[DFT (r2SCAN)] Rh4SbTe3 [P-6m2]: shear modulus = 46 GPa, elastic modulus (E) = 123 GPa
[DFT (r2SCAN)] Ti4RuGe [P1]: mean atomic volume = 16.0 Å^3/atom
[DFT (r2SCAN)] ordered MoFeGe0.5Si0.5 [Pmc21]: shear modulus = 88 GPa, elastic modulus (E) = 229 GPa
[r²SCAN+U] Fe11Ti4O24 [Cc]: mean atomic volume = 10.9 Å^3/atom
[r²SCAN+rVV10] ordered GaSe0.75S0.25(11-20) surface [P3m1]: specific surface energy = 0.85 J m-2
[DFT (r2SCAN)] SrZrSi [Pmmn]: mean atomic volume = 28.4 Å^3/atom
[DFT (r2SCAN)] PtGaSi2 [Cmce]: heat of formation = -0.23 eV atom⁻¹
[DFT (PBEsol)] Ta2NiH3 [Cc], compare: mixture: PBEsol band gap = 0.00 eV
[r²SCAN+U] NiHf2O5 [C2/m]: net magnetization = 0.05 μ_B/atom
[r²SCAN+U+rVV10] Co3MoTeO8 [P21212]: mass density = 5.49 g/cm3, signed distance to the hull of all other phases (positive above) = 77 meV/atom
[r²SCANh] chalcopyrite silver aluminum disulfide: calculated VBM–CBM gap = 3.18 eV [expt.: band gap = 3.19 eV (the energy of the direct band-edge exciton, at 300 K, by thermoreflectance spectroscopy, on a single crystal)]
[DFT (r2SCAN)] Co12Pd4N3 [P4/mmm]: heat of formation = 0.00 eV atom⁻¹